## BaSrZn₂Sn₂ (P3̄m1)
HSE12 results
remark: without LO-TO splitting
top zone-centre optical mode: 184 cm-1

## In₄GaPSb₄ (R3m)
r²SCAN results
remark: without LO-TO splitting
top zone-centre optical mode: 301 cm-1

## PtCu₃ (Cmmm)
PET-OMAD-S (machine-learned potential) results
remark: without LO-TO splitting
top zone-centre optical mode: 255 cm-1

## Zr2Co2Ag (Immm), on the lattice of Zr2Co2Cu
HSE results
remark: without LO-TO splitting
top zone-centre optical mode: 366 cm-1

## AgGaO₂ (I4̄2d)
GGA-PBEsol results
remark: without LO-TO splitting
top zone-centre optical mode: 716 cm-1
observed: AgGaO2 (3-layer polytype, R-3m): highest zone-centre phonon = 674 cm⁻¹ (powder, Raman)

## Pb5Sn2S5Se2 (R3m)
r²SCAN results
remark: without LO-TO splitting
top zone-centre optical mode: 235 cm-1

## Rh2PtCuAl4 (C222)
HSE results
remark: without LO-TO splitting
top zone-centre optical mode: 464 cm-1

## CaGeO₃ perovskite (Pnma), -2.25% biaxial strain in the (100) plane
GGA-PBEsol results
remark: without LO-TO splitting
top zone-centre optical mode: 784 cm-1

## Co₂HfSi₂ (I4/mmm), -0.75% biaxial strain in the (100) plane
HSE results
remark: without LO-TO splitting
top zone-centre optical mode: 547 cm-1

## BaTe (P6₃/mmc), at 1.5 GPa
r²SCAN results
remark: without LO-TO splitting
top zone-centre optical mode: 127 cm-1

## SrPt5 (P6/mmm)
HSE results
remark: without LO-TO splitting
top zone-centre optical mode: 213 cm-1

## TiTaCu (P4/nmm), at 3 GPa
HISS results
remark: without LO-TO splitting
top zone-centre optical mode: 269 cm-1

## NiAu₇ (Fm3̄m)
PET-OMat-S (machine-learned potential) results
remark: without LO-TO splitting
top zone-centre optical mode: 159 cm-1

## BeZn₅Se₆ (P3m1)
PET-MAD-S 1.6 (machine-learned potential) results
remark: without LO-TO splitting
top zone-centre optical mode: 523 cm-1

## L12 ZrPt₃ (Pm3̄m), +0.75% biaxial strain in the (001) plane
LDA results
remark: without LO-TO splitting
top zone-centre optical mode: 189 cm-1

## Ga₄Pb (I4/m)
GGA-PBEsol results
remark: without LO-TO splitting
top zone-centre optical mode: 159 cm-1

## SrCaCd₂Sn₂ (P3m1), on the lattice of SrCaZn2Sn2
GGA-PBEsol results
remark: without LO-TO splitting
top zone-centre optical mode: 203 cm-1

## Rb₂SnZn₂Te₄ (C2/m)
PET-MAD-S 1.6 (machine-learned potential) results
remark: without LO-TO splitting
top zone-centre optical mode: 193 cm-1

## CaAuInGa (C2/m), at 4.5 GPa
GGA-PBEsol results
remark: without LO-TO splitting
top zone-centre optical mode: 224 cm-1

## TaRu₃Ge₂ (P4/mmm), +1.6% uniaxial strain along [001]
HSE results
remark: without LO-TO splitting
top zone-centre optical mode: 253 cm-1

## Ta₂Al₃In (Fmmm)
optB88-vdW results
remark: without LO-TO splitting
top zone-centre optical mode: 336 cm-1

## InAl5As4P2 (P3m1)
GGA-PBEsol results
remark: without LO-TO splitting
top zone-centre optical mode: 440 cm-1

## Cu₂TeS (Cmc2₁), on the lattice of Ag2TeS
GGA-PBEsol results
remark: doubtful: a control may not isolate what it is meant to, or may not be quite as described; without LO-TO splitting
top zone-centre optical mode: 298 cm-1

## InSiTe₃ (P3̄1m), -1.6% uniaxial strain along [1-100]
HSE06+D3 results
remark: without LO-TO splitting
top zone-centre optical mode: 500 cm-1